First-principles data

HSE06@PBE run on Li2GeMoO6 in R-3, at 2 GPa finished: calculated electronic band gap = 4.06 eV
DFT (PBEsol) run on rhombohedral K in R-3m, rhombohedral finished: crystallographic density Dx = 0.914 g cm⁻³, mean nearest-neighbour distance = 4.619 Å, unit cell dimension a = 4.680 Å, lattice constant c = 33.72 Å, closest interatomic contact involving potassium = 4.619 Å [experimental value: K (Im-3m): density 0.862 g/cm³ (at STP)]
rigid-ion Morse (force field) run on MgCr2O4 in Fd-3m (remark: not the ground state) finished: mean atomic volume = 10.6 Å³ per atom [experimental value: volume 10.32 Å³/atom (293 K, diffraction)]
r2SCAN meta-GGA run on cubic GaAg2Li in Fm-3m, cubic finished: mean atomic volume = 15.6 Å³ per atom
rev-vdW-DF2 run on HfSiC2 in R3m, +1% biaxial strain in the (0001) plane finished: calculated direct gap Eg,dir = 1.320 eV
DFT (PBEsol) run on TiVO4 in Pc, +2.25% shear strain between [001] and [010] finished: magnetic moment per atom = 0.17 μB/atom
GFN1-xTB (tight binding) run on hexagonal Ti in P6/mmm, hexagonal, under biaxial strain of -0.8% in the (11-20) plane (remark: without LO-TO splitting) finished: maximum zone-center phonon frequency (no LO-TO splitting) = 284 1/cm
DFT (PBEsol) run on VWO5 in I4mm, on the lattice of HfWO5 finished: electronic density of states near the Fermi level (within about 0.2 eV) = 0.367 states/eV per atom, degree of spin polarisation around EF = 75.23 %, largest atomic spin magnetic moment = 0.845 Bohr magnetons
PBE0 run on LaYAl2O6 in I-42m finished: calculated direct gap Eg,dir = 5.946 eV
DFT-LDA run on rock salt InN in Fm-3m, cubic finished: Voigt–Reuss–Hill shear modulus = 110.0 GPa, E_Hill = 276.4 GPa, c11 = 307.0 GPa, c12 = 131.1 GPa, c44 = 127.6 GPa, VRH Poisson's ratio = 0.257
r2SCAN meta-GGA run on rhombohedral ordered Ga0.2Al0.8P0.2As0.8 in R3m, rhombohedral, under biaxial strain of +2% in the (0001) plane (remark: without LO-TO splitting) finished: maximum zone-center phonon frequency (no LO-TO splitting) = 435 1/cm
DFT-LDA run on trigonal MoPbSe4 in P3m1, trigonal finished: mean atomic volume = 22.5 Å³ per atom
DFT (PBE) run on monoclinic NbNi4Li3O8 in C2/m, monoclinic, FM state finished: calculated electronic band gap = 0.00 eV
MS2 run on Co3Ni2Si10 in Immm finished: mean atomic volume = 12.6 Å³ per atom
DFT (PBE) run on MgLa2TiO6 in P21/c, -3% biaxial strain in the (001) plane finished: unit cell dimension a = 5.412 Å, b-axis length = 5.483 Å, lattice constant c = 9.755 Å, crystallographic density Dx = 6.140 g cm⁻³, mean nearest-neighbour distance = 2.048 Å, minimum first-shell coordination distance d_min of Ti = 1.938 Å [experimental value: MgLa2TiO6 (P21/c): a = 5.564 Å (powder XRD, on the paper's own axes)]
DFT (PBE) run on rhombohedral ordered Sn0.5Ge0.5S0.25Se0.75 in R-3m, rhombohedral, under biaxial strain of +1.6% in the (0001) plane finished: mean atomic volume = 25.1 Å³ per atom